With r2SCAN, we obtain for MoIr [P4/mmm] a volume of 14.8 Å³ per atom. Measurements on MoIr (Pmma) find a volume of 14.64 Å³/atom (diffraction).
With r2SCAN, we obtain for tantalum monohydride [P42/mmc, tetragonal] a volume of 10.4 Å³ per atom.
Calculations on Na2Li2Cu2Se3 [Immm] with HSE06 yield a volume of 18.5 Å³ per atom.
With HSE06+D3, we obtain for bismuth sulfoiodide [Pnma, orthorhombic] a volume of 28.6 Å³ per atom. Experiment gives it a volume of 29.62 Å³/atom (diffraction).
Calculations on KZrS2 [R-3m, rhombohedral] with r2SCAN yield a volume of 22.5 Å³ per atom.
With r2SCAN, we obtain for Ho6WO12 [R-3, rhombohedral] a volume of 13.2 Å³ per atom. When it is measured, the volume is 13.48 Å³/atom (diffraction).
With r2SCAN, we obtain for Zr4CoGe [I422] a volume of 19.4 Å³ per atom.
Calculations on ZrCrB4 [Cmmm, orthorhombic] with PBE yield a volume of 9.0 Å³ per atom.
With r2SCAN, we obtain for TiRuRhIn [R-3m, rhombohedral] a volume of 15.4 Å³ per atom.
With r²SCAN+rVV10, we obtain for Na2Ti2As2O [I4/mmm, tetragonal] a volume of 17.8 Å³ per atom.
Calculations on SrGeF4 [P4/nmm, tetragonal] with r²SCAN+rVV10 yield a volume of 14.1 Å³ per atom.
With r2SCAN, we obtain for bismuth tetratitanate [C2/c, monoclinic] a volume of 12.3 Å³ per atom. In the lab, Bi2Ti4O11 (C2/c) shows a volume of 12.20 Å³/atom (diffraction).